Calculated properties

According to DFT-PBEsol, OSc2Sn (R-3m) (remark: doubtful) has a Drude plasma energy ħω_p along the c axis of 2.779 eV and a bulk resistivity × MFP, c direction of 35.67 10⁻¹⁶ Ω m². According to DFT-PBEsol, PdSrZn2 (R3m) (remark: doubtful) has a Drude plasma energy ħω_p along the c axis of 3.542 eV and a bulk resistivity × MFP, c direction of 23.21 10⁻¹⁶ Ω m². According to DFT-PBEsol, As2Ba2CuNi (P-6m2) (on the lattice of Ba2NiAuAs2) (remark: doubtful: two programs disagree under PBEsol) has a Drude plasma energy ħω_p along the c axis of 0.363 eV and a bulk resistivity × MFP, c direction of 452.4 10⁻¹⁶ Ω m². According to DFT-PBEsol, BaInLa2N (P4/mmm) (remark: doubtful) has a Drude plasma energy ħω_p along the c axis of 2.863 eV and a resistivity–mean free path product in the basal plane of 19.99 10⁻¹⁶ Ω m². According to DFT-r2SCAN, YAl2Ge2 (P-3m1) (remark: doubtful) has a Drude plasma energy ħω_p along the c axis of 1.809 eV and a bulk resistivity × MFP, c direction of 92.02 10⁻¹⁶ Ω m². At the DFT-r2SCAN level, PtRh2V3 (P4/mmm) (remark: doubtful) shows a Drude plasma energy ħω_p along the c axis of 5.692 eV. According to SOGGA, Au2MgSc (P4/mmm) has a Drude plasma energy ħω_p along the c axis of 6.854 eV, a bulk resistivity × MFP, directional mean of 9.472 10⁻¹⁶ Ω m², a resistivity–mean free path product in the basal plane of 10.48 10⁻¹⁶ Ω m², a bulk resistivity × MFP, c direction of 7.942 10⁻¹⁶ Ω m², a structural energy difference relative to the Fm-3m form of 30.79 meV atom⁻¹ and a Hill-averaged Poisson ratio of 0.336. At the DFT-PBEsol level, CuRu2Ta (I-4m2) (on the lattice of TaRu2Pt) shows a Drude plasma energy ħω_p along the c axis of 3.249 eV, a bulk resistivity × MFP, directional mean of 8.736 10⁻¹⁶ Ω m², a resistivity–mean free path product in the basal plane of 7.682 10⁻¹⁶ Ω m² and a bulk resistivity × MFP, c direction of 12.04 10⁻¹⁶ Ω m². According to DFT-PBEsol, C2NVZr2 (I4/mmm) has a Drude plasma energy ħω_p along the c axis of 5.634 eV, a bulk resistivity × MFP, directional mean of 9.658 10⁻¹⁶ Ω m², a resistivity–mean free path product in the basal plane of 10.17 10⁻¹⁶ Ω m², a bulk resistivity × MFP, c direction of 8.780 10⁻¹⁶ Ω m², a Hill-averaged Poisson ratio of 0.218 and a longitudinal sound speed in the polycrystalline material of 8.511 km s⁻¹. According to DFT-r2SCAN, BaZnSiGe2 (I4mm) (remark: doubtful) has a Drude plasma energy ħω_p along the c axis of 2.107 eV and a bulk resistivity × MFP, c direction of 65.61 10⁻¹⁶ Ω m². According to TASK, ordered ZrAs0.5P0.5 (R3m) (remark: doubtful) has a Drude plasma energy ħω_p along the c axis of 1.031 eV and a bulk resistivity × MFP, c direction of 164.0 10⁻¹⁶ Ω m². According to DFT-PBEsol, CuNbRu2W2 (P4mm) (remark: doubtful) has a Drude plasma energy ħω_p along the c axis of 4.659 eV and a bulk resistivity × MFP, c direction of 14.26 10⁻¹⁶ Ω m². At the DFT-PBEsol level, CHf2Se (R-3m) (remark: doubtful) shows a Drude plasma energy ħω_p along the c axis of 1.153 eV, a bulk resistivity × MFP, directional mean of 30.26 10⁻¹⁶ Ω m² and a bulk resistivity × MFP, c direction of 111.7 10⁻¹⁶ Ω m². At the DFT-PBEsol level, D022 MoNi3 (I4/mmm) (remark: doubtful) shows a Drude plasma energy ħω_p along the c axis of 2.498 eV. At the DFT-PBEsol level, CdCuLa2Si2 (P-6m2) (remark: doubtful: two programs disagree under PBEsol) shows a Drude plasma energy ħω_p along the c axis of 2.104 eV. According to DFT-PBEsol, Hf2Y (R-3m) (remark: doubtful) has a Drude plasma energy ħω_p along the c axis of 3.467 eV. According to DFT-PBEsol, BaPtSiSr (R3m) (remark: doubtful: two programs disagree under PBEsol) has a Drude plasma energy ħω_p along the c axis of 0.931 eV and a bulk resistivity × MFP, c direction of 126.8 10⁻¹⁶ Ω m². At the DFT-r2SCAN level, CoO2Pd delafossite (at 7.5 GPa) (remark: doubtful: two programs disagree under PBEsol) shows a Drude plasma energy ħω_p along the c axis of 0.243 eV and a bulk resistivity × MFP, c direction of 5895 10⁻¹⁶ Ω m². In experiments on CoO2Pd (R-3m), the plasma energy is 0.285 eV (along c, at room temperature, from a fit to reflectance spectra, on a single crystal). At the DFT-PBEsol level, HfPdZn2 (P4/mmm) (remark: doubtful) shows a Drude plasma energy ħω_p along the c axis of 3.980 eV. According to DFT-r2SCAN, CaIrB (P-6m2) (remark: doubtful) has a Drude plasma energy ħω_p along the c axis of 2.687 eV. At the BLYP level, BaLa (P-6m2) (on the lattice of BaSr) (remark: doubtful) shows a Drude plasma energy ħω_p along the c axis of 2.261 eV. At the DFT-PBEsol level, NbAuAl2 (P4/mmm) (on the lattice of NbRhAl2) (remark: doubtful) shows a Drude plasma energy ħω_p along the c axis of 5.006 eV. At the DFT-r2SCAN level, Al3CoNiRu (P4mm) (+2% biaxial strain in the (001) plane, other dimensions held) (remark: doubtful) shows a Drude plasma energy ħω_p along the c axis of 3.424 eV. According to DFT-PBEsol, TaZn (P4/mmm) (remark: doubtful) has a Drude plasma energy ħω_p along the c axis of 3.761 eV.